| Compound | Space group | System | Theory | Remark | Highest zone-center phonon frequency [cm-1] | experiment |
|---|---|---|---|---|---|---|
| CdI2-type SiS2 | P-3m1 | - | optB88-vdW | without LO-TO splitting | 548 | SiS2 (bulk chain structure of edge-sharing tetrahedra, Ibam): highest zone-centre phonon = 630 cm⁻¹ (Raman) |
| cubic CdRa₂SeO₆ | No. 225 | in the Ra₂ZnSeO₆ lattice | DFT-PBEsol | without LO-TO splitting | 684 | - |
| orthorhombic Al₃B₂As₅ | No. 44 | under biaxial strain of +3% in the (100) plane | DFT-HSE06 | without LO-TO splitting | 585 | - |
| orthorhombic GaLiSSe | No. 24 | - | DFT-PBEsol | without LO-TO splitting | 372 | - |
| triclinic ordered AgIn₀.₅Al₀.₅OSe | No. 1 | - | DFT-r2SCAN | without LO-TO splitting | 770 | - |
| trigonal Ir₆CoFe₂ | No. 162 | under biaxial strain of +1.5% in the (0001) plane | DFT-r2SCAN | without LO-TO splitting | 288 | - |
| hexagonal CuIn | No. 194 | at 5 gigapascals | SOGGA | without LO-TO splitting | 283 | - |
| tetragonal Sr₄SbBiO | No. 107 | - | MACE-MPA-0+D3(BJ) (machine-learned potential) | without LO-TO splitting | 272 | - |
| cubic hydrogen | No. 205 | at 1 gigapascals | PET-OMAD-S+D3(BJ) (machine-learned potential) | without LO-TO splitting | 4143 | H2 (P63/mmc) at ambient pressure: highest zone-centre phonon = 4150 cm⁻¹ (coherent Raman spectroscopy of the Q1(0) vibron) |
| tetragonal PdAu | No. 141 | - | DFT-r2SCAN | without LO-TO splitting | 180 | - |
| tetragonal AuCuBa₂O₄ | No. 123 | - | DFT-r2SCAN | without LO-TO splitting | 585 | - |
| cubic AlNiRuTi | No. 216 | - | optB88-vdW | without LO-TO splitting | 310 | - |
| CdMgSSe | R3m | +1.5% biaxial strain in the (0001) plane | DFT-PBEsol | without LO-TO splitting | 352 | - |
| rhombohedral YLi₂RbCl₆ | No. 148 | applied [0001]–[11̄00] shear of +1.8% | DFT-PBEsol | without LO-TO splitting | 323 | - |
| hexagonal silica | No. 182 | uniaxial strain ε = +1.6% along [0001] | Vashishta (force field) | without LO-TO splitting | 575 | unstrained SiO2 (rutile (stishovite), P42/mnm): highest zone-centre phonon = 967 cm⁻¹ (Raman scattering) |
| orthorhombic AgAsS | No. 62 | - | DFT-PBEsol | without LO-TO splitting | 381 | - |